First-principles data

- ordered PtS₀.₇₅Se₀.₇₅Te₀.₅ in Pm, No. 6: PBE+D3(BJ) energy of formation -0.3 eV per atom
- TaN in P6₃/mmc, No. 194: DFT-PBE energy of formation -1.1 eV per atom [expt.: TaN (phase not stated): formation enthalpy = -58.2 kcal/mol (298 K)]
- ordered Nb₀.₅Ta₀.₅Al₃ in Cmmm, No. 65: DFT-r2SCAN energy of formation -0.4 eV per atom
- NaLiNbO₂ in P3m1, No. 156: DFT-PBEsol (remark: doubtful: it includes the strain energy of another functional's geometry) energy of formation -1.7 eV per atom
- PdIn₃ in P6₃/mmc, No. 194: DFT-PBEsol energy of formation -0.1 eV per atom
- Sc₃InGa₂N₆ in P3m1, No. 156: r2SCAN+rVV10+SOC energy of formation -1.2 eV per atom
- Ti₂CoCu in P2₁/m, No. 11: DFT (LDA) energy of formation -0.2 eV per atom
- ordered Hf₀.₅Zr₀.₅N in P6̄m2, No. 187: TPSS (remark: doubtful: it includes the strain energy of another functional's geometry) energy of formation -1.8 eV per atom
- VSnSe₄ in P2/m, No. 10: DFT-PBEsol (remark: doubtful: it includes the strain energy of another functional's geometry) energy of formation -0.5 eV per atom
- ordered Sc₀.₂Ga₀.₄Al₀.₄N in R3m, No. 160: DFT-PBEsol energy of formation -1.1 eV per atom
- SnAsO₃ in Fm3̄m, No. 225: DFT-PBEsol energy of formation -1.0 eV per atom
- ZnGeTe₂ in R3̄m, No. 166: DFT (LDA) energy of formation -0.1 eV per atom
- PtPdFe₂ in C2/m, No. 12: MACE-MPA-0 (machine-learned potential) energy of formation -0.1 eV per atom
- TiZrSi2O8 in I-4m2: DFT (LDA) (remark: doubtful: it includes the strain energy of another functional's geometry) energy of formation -3.4 eV per atom
- beta-Si₃N₄, started as P63: DFT-PBEsol energy of formation -1.2 eV per atom [expt.: formation enthalpy = -828 kJ/mol (powder, 298.15 K, fluorine combustion calorimetry)]
- Mn3HgSTe3 in P3m1: PET-OMat-S (machine-learned potential) energy of formation -0.2 eV per atom